Computed values

According to RPBE, Ge1 Ti2 (space group I4/mcm) (slab: large) (remark: −2.49 eV on another face) has a N adsorption energy (RPBE) of -2.97 eV.
According to r2SCAN+rVV10, Y3MgZn4 (space group R-3m) has a total magnetic moment per atom of 0.0 Bohr magnetons per atom.
At the G0W0 with the Bethe-Salpeter equation (from r2SCAN) level, O4 Si1 Zn2 (space group Pbca) shows a calculated optical bandgap at the G0W0/BSE level of 5.13 eV, an energy of the lowest-lying direct excitonic state at the G₀W₀+BSE level of 5.14 eV and a calculated exciton binding energy included in the optical gap of 0.52 eV. Experiment gives O4 Si1 Zn2 (willemite, R-3) a band gap of 5.4 eV.
According to r2SCAN meta-GGA, Zn2Ni3SnO8 (space group C2/m) has a total magnetic moment per atom of 0.3 Bohr magnetons per atom.
According to r2SCAN+rVV10, AgGaTeSe (space group Cc) has a mean atomic volume of 27 Å^3/atom.
At the r2SCAN+rVV10 level, Na1 Te10 Zr5 (space group P1̄) shows a mean atomic volume of 32 Å^3/atom.
At the G0W0 with spin-orbit coupling level, Ag2 K1 P1 S4 (space group I4̄2m) shows a calculated band gap Eg of 2.5 eV. Experimentally, it has a band gap of 2.92 eV (powder, optical absorption edge).
According to HSE06 hybrid DFT, N6 Sc5 Y1 (space group C2/m) has a calculated direct band gap of 1.85 eV.
At the r2SCAN+D4 level, AgAlP2Se6 (space group C2) shows a B0 of 30 GPa.
At the r2SCAN meta-GGA level, Ge2 Ir2 La1 (space group P4/nmm) shows a density ρ of 11.87 g/cm3, an energy relative to competing phases of -62 meV/atom, an atomisation energy per atom of 6.06 eV/atom and a total density of states (TDOS) at EF of 0.52 per eV per atom.
According to r2SCAN meta-GGA, B at an interstitial site in Ge10 Sc11 (space group I4/mmm) has a B–host binding energy for a single guest atom of -0.66 eV, a volume change on inserting one B atom of 8.1 Å³ and a change in total magnetization of the cell upon insertion of one B atom of 0.00 μ_B.
At the r2SCAN+rVV10 level, epsilon-Cu₃Sn (space group Pmmn) shows a total magnetic moment per atom of 0.0 Bohr magnetons per atom.
At the HSE06 hybrid DFT level, Cu10 Hg3 S20 Sn5 Zn2 (space group C2) shows a calculated band gap Eg of 1.0 eV.
At the band alignment (HSE06, as a correction to r2SCAN+rVV10) level, the (110) surface of Cu3TaTeSe2S (space group Cm) shows a HSE06 minimum band offset relative to rutile TiO₂ of -3.49 eV, a hole barrier height from rutile TiO₂ (HSE06) of -3.49 eV and a CBO with respect to rutile TiO₂ (HSE06, lowest-energy surface) of 2.23 eV.
According to HSE06 hybrid DFT, O1 Se1 Zr1 (space group P2₁3) has a calculated direct band gap of 3.61 eV, a density ρ of 6.27 g/cm3 and an energy relative to competing phases of 43 meV/atom.
According to r2SCAN+rVV10, the (101̄4) surface plane of K1 Te2 Y1 (space group R3̄m) has a depth of the conduction band minimum below the vacuum level in semilocal DFT of 3.14 eV and an IE (semilocal DFT) of 4.73 eV.
According to r2SCAN meta-GGA, In1 Pd2 Th2 (space group P4/mbm) has a mean atomic volume of 24 Å^3/atom.
At the r2SCAN+U level, Bi1 Fe4 H4 Li12 O32 P7 (space group P1) (remark: the magnetic order is undecided) shows a total magnetic moment per atom of 0.0 Bohr magnetons per atom.
At the r2SCAN+rVV10 level, Bi₂Ir₂O₇ pyrochlore shows a B0 of 210 GPa.
According to r2SCANh, Pt1 Se1 (space group P4₂/mmc) has an E_form of -0.5 eV/atom.
According to r2SCAN meta-GGA, S at an interstitial site in Hf1 N5 Y4 (space group I4/m) (remark: with one N atom pushed out of its site, with the framework broken) has a S–host binding energy for a single guest atom of -3.67 eV.
At the r2SCAN+rVV10 level, the (010) surface plane of As2 Ba1 (space group Pc) (another cut of the same face) (remark: may be polar) shows an E_surf of 0.7 J/m².
At the r2SCAN meta-GGA level, Al1 Ga3 Sb4 (space group I4̄2m) shows an E_form of -0.2 eV/atom.
At the r2SCAN meta-GGA level, the (10-11) surface of LiSr3RuO6 (space group R-3c) (remark: may be polar) shows an E_surf of 1.2 J/m².
According to the study of a defect (r2SCAN, against HSE06's band edges), a substitutional Cr impurity at the In site in Al3 In1 P4 (space group P4̄3m) has a defect formation energy at mid-gap under the most favorable growth conditions of 1.60 eV.
According to the study of a defect (r2SCAN, against HSE06's band edges), a substitutional Cu impurity at the Ag site in Ag3 N1 O3 Se1 (space group R3c) has a defect formation energy at mid-gap under the most favorable growth conditions of 0.45 eV.
According to r2SCAN+U, scaled to measurement, olivine Mg₂GeO₄ has a r2SCAN+U-derived photon energy of Mn(II) emission of 1.90 eV.
According to r2SCAN meta-GGA, FeGa2Se4 (space group P-42m) has a density ρ of 5.00 g/cm3, an energy relative to competing phases of 3 meV/atom and an atomisation energy per atom of 3.54 eV/atom.
At the r2SCAN meta-GGA level, Sc2C (space group R-3m) (no spin) shows a mean atomic volume of 18 Å^3/atom.
According to r2SCAN meta-GGA, Pt3 Pu2 (space group Cmce) has an E_form of -1.0 eV/atom.
At the r2SCAN meta-GGA level, a neutral O vacancy in BaGdO2 (space group R-3m) (O-rich) shows an energy of formation of 6.8 eV.
At the r2SCAN meta-GGA level, the (031) surface plane of Fe2 Lu7 Te2 (space group Imm2) (non-spin-polarized) shows an E_surf of 0.9 J/m².